crystal, symmetry, functional, volume per atom [Å³/atom], measured
FeAlTiO5, Cmc21, r2SCAN+U, 10.8, -
Ti3WC4, R-3m, r2SCAN, 10.2, -
CaNi2SiAs, I4mm, r2SCAN, 15.6, -
Cu2SiTe3, Cc, r2SCAN+rVV10, 25.6, -
A-type Y2O3, P-3m1, r2SCAN, 13.5, Y2O3 (Ia-3): volume = 14.81 Å³/atom (diffraction)
ZnBeTe2, P-4m2, r2SCAN+rVV10, 25.2, -
BaZr2F10, C2/c, r2SCAN, 15.4, volume = 14.96 Å³/atom (diffraction)
Ti6Ga2C, P-3m1, r2SCAN, 15.1, -